DFT results

[PET-OMAD-S (machine-learned potential)] YNbO4 (space group Cmmm): mean atomic volume = 13.1 Å³/atom; vs experiment: YNbO4 (C2/c): volume = 12.36 Å³/atom (diffraction)
[SevenNet-0+D3(BJ) (machine-learned potential)] ordered AsSbSe0.5Te2.5 (space group Pm), (001) in-plane biaxial strain of +0.5%: mean atomic volume = 28.6 Å³/atom
[PBE+D3(BJ)] RbLaAsCl (space group R3m), (0001) in-plane biaxial strain of -1%: mean atomic volume = 33.1 Å³/atom
[PBE+D3(BJ)] NbMoS4 (space group P-6m2): mean atomic volume = 17.9 Å³/atom
[r2SCAN meta-GGA] NaLaHf2O6 (space group P4/mmm): mean atomic volume = 13.7 Å³/atom
[optB88-vdW] PtSi2C2Sn (space group Imm2): mean atomic volume = 14.4 Å³/atom
[non-SCC DFTB (tight binding)] high quartz (SiO2), (10-10) in-plane biaxial strain of +1.5%: mean atomic volume = 13.2 Å³/atom; vs experiment: unstrained SiO2 (P6222): volume = 13.23 Å³/atom (diffraction)
[RPBE] W2Ru3 (space group R-3m): mean atomic volume = 15.1 Å³/atom
[MACE-MPA-0 (machine-learned potential)] magnesite (MgCO3): mean atomic volume = 9.7 Å³/atom; vs experiment: volume = 9.32 Å³/atom (diffraction)
[GFN1-xTB (tight binding)] SnSi4Ge5 (space group Cm), -1% uniaxial strain along [001]: mean atomic volume = 23.8 Å³/atom
[vdW-DF2] LaRh5 (space group P6/mmm): mean atomic volume = 19.4 Å³/atom
[DFT (PBE)] L21 Co2MnGa: mean atomic volume = 11.6 Å³/atom